Compound	Space group	Case	experiment	Theory	Remark	Result
CoFeAs4	P2/m, #10	neutral V_As (next to 1 As, 2 Co and 1 Fe), 24-atom host supercell	-	LDA	-	density of electronic states g(E) within roughly 0.4 eV on either side of the Fermi level 0.470 states/eV per atom; spin polarisation in the vicinity of the Fermi level 1.51 %; total magnetic moment per cell 1.076 μB; largest single-site spin moment (m_max) 0.889 μB
D03 GaFe3	-	Ti_Fe (next to 4 Fe and 4 Ga), site fraction 1/24	-	r2SCAN	doubtful	density of electronic states g(E) within roughly 0.4 eV on either side of the Fermi level 0.712 states/eV per atom; spin polarisation in the vicinity of the Fermi level -53.38 %; total magnetic moment per cell 58.2 μB; largest single-site spin moment (m_max) 2.842 μB
FeZr2Sc	Pnma, #62	-	-	r2SCAN	-	density of electronic states g(E) within roughly 0.4 eV on either side of the Fermi level 1.032 states/eV per atom
SnSiGe2	P3m1	-	-	rev-vdW-DF2	-	density of electronic states g(E) within roughly 0.4 eV on either side of the Fermi level 0.124 states/eV per atom
La2MgCa	P4/mmm, #123	-	-	rMS-RPBEl	-	density of electronic states g(E) within roughly 0.4 eV on either side of the Fermi level 1.168 states/eV per atom
NbS2 (niobium disulphide)	P-6m2, #187	-	-	LDA	-	density of electronic states g(E) within roughly 0.4 eV on either side of the Fermi level 0.694 states/eV per atom
breathing pyrochlore Cr4InCuS8	-	-	ordered moment = 2.54 μB (A-site ordered spinel (breathing pyrochlore), for Cr, 2 K, powder neutron diffraction)	HSE06	-	density of electronic states g(E) within roughly 0.4 eV on either side of the Fermi level 0.003 states/eV per atom; largest single-site spin moment (m_max) 2.979 μB
Si3GeSn2	P3m1, #156	neutral Si_Sn (site 4 of 4), 36-atom host supercell	-	r2SCAN+SOC	-	density of electronic states g(E) within roughly 0.4 eV on either side of the Fermi level 0.164 states/eV per atom
CuCaF6	R-3, #148	neutral V_Ca, 32-atom host supercell	-	PBEsol	-	density of electronic states g(E) within roughly 0.4 eV on either side of the Fermi level 0.530 states/eV per atom; spin polarisation in the vicinity of the Fermi level 29.97 %; total magnetic moment per cell 2 μB; largest single-site spin moment (m_max) 0.472 μB
Hf4SiP	P4/mcc, #124	-	-	v2-sregTM	-	density of electronic states g(E) within roughly 0.4 eV on either side of the Fermi level 0.387 states/eV per atom
ordered Mo2As2.5P0.5	Cm, #8	-	-	r2SCAN	-	density of electronic states g(E) within roughly 0.4 eV on either side of the Fermi level 0.406 states/eV per atom; Mo2P3–Mo2As3 mixing energy (C2/m endmembers as reference) -1.978 meV per atom
ordered FeGa0.25Al0.75	Pmmm, #47	Ni_Fe (next to 6 Al and 2 Ga), site fraction 1/16	-	LDA	-	density of electronic states g(E) within roughly 0.4 eV on either side of the Fermi level 1.075 states/eV per atom; spin polarisation in the vicinity of the Fermi level -48.85 %; total magnetic moment per cell 8.992 μB; largest single-site spin moment (m_max) 0.903 μB